Computed values

When L12 ZrRh3 (space group Pm-3m) is calculated with r2SCAN meta-GGA, the volume-normalised absorption cross-section of a small spherical particle in water over 400–700 nm is 11 μm²/μm³ and the volume-normalised absorption cross-section of a small spherical particle in water over 700–1350 nm is 3.3 μm²/μm³. We ran r2SCAN meta-GGA on Ir3Zn2 (space group R-3m) and found that its energy width ΔE of the hyperbolic window is 0.16 eV and its mean interband ε″ (800–2500 nm) is 48. When Ga1 Y1 Zn1 (space group P63/mmc) is calculated with r2SCAN meta-GGA, the ε′(633 nm) is -4.6 and the imaginary dielectric function ε2(633 nm) is 13. We ran r2SCAN meta-GGA on VCr2C (space group Cmcm) and found that its interband ε2 at 0.5 eV is 117, its interband ε2 at 0.75 eV is 65, its interband ε2 at 1 eV is 46, its interband ε2 at 1.25 eV is 40, its interband ε2 at 1.5 eV is 39 and its interband ε2 at 2 eV is 30. When C8H8N6NiS2 (space group P21/c) is calculated with HSE06 hybrid DFT, the computed bandgap is 3.98 eV. When Br6 Ce1 K1 Li2 (space group R3) is calculated with r²SCAN+U, the V/N is 30.5 Å^3/atom. When C3 S3 Ti2 V4 (space group C2/c) is calculated with r2SCAN meta-GGA, the maximum spin moment within an atomic sphere is 0.57 Bohr magnetons. When Sc6Pt2In (space group Immm) is calculated with r2SCAN meta-GGA, the ΔHf is -0.80 eV atom⁻¹. When YScNi2Al (space group Imm2) is calculated with r2SCAN meta-GGA, the V/N is 17.4 Å^3/atom. We ran r2SCAN meta-GGA on Ba1 N4 Pa2 (space group Fd-3m) and found that its EFG Vzz (Ba) is 0.00 ×10²¹ V/m², its EFG Vzz (Pa) is -79.4 ×10²¹ V/m², its (Vxx − Vyy)/Vzz at the Pa site is 0.00, its EFG Vzz (N) is -0.147 ×10²¹ V/m², its (Vxx − Vyy)/Vzz at the N site is 0.00 and its abs(CQ) for N is 0.073 MHz. We ran r²SCAN+U on Ba1 F7 Fe2 (space group P-1) and found that its 45 component of the elastic stiffness tensor in Voigt notation is 3.1 GPa, its 46 component of the elastic stiffness tensor in Voigt notation is 5.5 GPa and its 56 component of the elastic stiffness tensor in Voigt notation is -0.6 GPa. When C13H9ClN2O2S (space group P-1) is calculated with r²SCAN+rVV10 shifted to the HSE06 gap, the 589 nm refractive index along an indicatrix axis inclined at 25° to b is 1.57, the principal refractive index at 589 nm (axis inclined 41° to c) is 2.02 and the refractive index at 589 nm in a direction 52° from the a axis is 2.23. We ran r²SCAN+rVV10 on Sr2Pd2Bi3 (space group Cmcm) and found that its ωp is 2.66 eV, its rms Fermi velocity ⟨v_F²⟩^(1/2) is 4.77 ×10⁵ m/s, its interconnect figure of merit ρλ is 34.9 ×10⁻¹⁶ Ω m², its minimum unscreened plasma frequency is 1.96 eV, its Drude plasma energy (maximum over directions) is 3.03 eV and its ρλ product along the best axis is 27.7 ×10⁻¹⁶ Ω m². We ran r2SCAN meta-GGA on Ag5Al7 (space group Pm) and found that its ωp is 6.72 eV, its rms Fermi velocity ⟨v_F²⟩^(1/2) is 9.48 ×10⁵ m/s, its interconnect figure of merit ρλ is 10.9 ×10⁻¹⁶ Ω m², its minimum unscreened plasma frequency is 5.71 eV, its Drude plasma energy (maximum over directions) is 7.78 eV and its ρλ product along the best axis is 8.46 ×10⁻¹⁶ Ω m². When Cs3RbBr4 (space group Cmmm) is calculated with r²SCAN+rVV10, the formation energy relative to the convex hull is 37 meV per atom, the cohesive energy is 3.14 eV atom⁻¹ and the volumetric mass density is 3.68 g/cm³. We ran r2SCAN meta-GGA on Ag3 La2 Zn2 (space group Cmcm) and found that its number of electrons in occupied 5d states per La atom is 2.4, its EF-referenced center of mass of the occupied La 5d partial DOS is -2.08 eV, its number of electrons in occupied 4f states per La atom is 0.2, its EF-referenced center of mass of the occupied La 4f partial DOS is -1.66 eV, its number of electrons in occupied 4d states per Ag atom is 9.8 and its EF-referenced center of mass of the occupied Ag 4d partial DOS is -5.31 eV. We ran r2SCAN meta-GGA on Ca2 In3 Pd2 (space group C2/m) and found that its 11 component of the elastic stiffness tensor in Voigt notation is 86.4 GPa, its 12 component of the elastic stiffness tensor in Voigt notation is 44.4 GPa, its 13 component of the elastic stiffness tensor in Voigt notation is 40.3 GPa, its 22 component of the elastic stiffness tensor in Voigt notation is 116 GPa, its 23 component of the elastic stiffness tensor in Voigt notation is 62.6 GPa and its 33 component of the elastic stiffness tensor in Voigt notation is 113 GPa. We ran r²SCAN shifted to the HSE06 gap on Cr2 Ni1 Se4 (space group C2/m) and found that its computed blueshift of the absorption onset from the bandgap is 0.05 eV, its optical absorption edge at 10 μm⁻¹ (direct transitions only) is 1.23 eV, its α at 589 nm (direct transitions only) is 38 per μm and its theoretical maximum power conversion efficiency of a 0.5 μm thick solar cell from direct absorption is 30.2 %. We ran r2SCAN meta-GGA on Hf2 Ir3 Sc2 (space group R-3m) (remark: metallic, and in good metals electrons carry most of the heat) and found that its Pugh's ratio B/G is 2.20, its speed of longitudinal sound waves is 4.49 km s⁻¹, its shear sound velocity is 2.39 km s⁻¹, its average sound speed v_avg is 2.67 km s⁻¹, its Debye temperature TD is 298 K and its theoretical minimum κL is 0.72 W m-1 K-1. Measurements on Nb (Im-3m) find a volume of 17.98 Å³/atom (diffraction). When Nb (space group Fd-3m) is calculated with r2SCAN meta-GGA, the V/N is 18.8 Å^3/atom. We ran r2SCAN meta-GGA on Sb3 Sc3 Zr2 (space group P63/mcm) and found that its interband ε2 at 0.5 eV is 39, its interband ε2 at 0.75 eV is 29, its interband ε2 at 1 eV is 33, its interband ε2 at 1.25 eV is 27, its interband ε2 at 1.5 eV is 16 and its interband ε2 at 2 eV is 13. We ran r2SCAN meta-GGA on Mg1 Rh1 Ru1 Sb1 (space group F-43m) and found that its bulk elastic modulus is 176 GPa. When Cs1 F6 Ru1 Tl1 (space group Imm2) is calculated with r2SCAN meta-GGA, the average Bader volume per Cs atom is 37.4 Å³, the average Bader volume per Tl atom is 32.0 Å³, the average Bader volume per Ru atom is 10.6 Å³ and the average Bader volume per F atom is 16.3 Å³. We ran r²SCAN+rVV10 shifted to the HSE06 gap on C13H14O2 (space group P21) and found that its static refractive index n(0) is 1.79, its ε∞ is 3.21, its real part of the complex refractive index at 589 nm is 1.86, its Δn(λ → ∞) is 0.290, its birefringence at 589 nm is 0.364 and its Abbe number Vd is 14.